Simulation summary

beta-iron monoboride; DFT (LDA); electronic density of states near the Fermi level (within about 0.2 eV): 0.832 states/eV per atom; DOS spin polarization near E_F: -77.27 %; maximum spin magnetic moment on a single atom: 1.112 μ_B [measured: ordered moment 1.1 μB (for Fe, 4 K, magnetisation)]
BaTiNi2Sb2 (R3m, rhombohedral); DFT (PBEsol); electronic density of states near the Fermi level (within about 0.2 eV): 0.431 states/eV per atom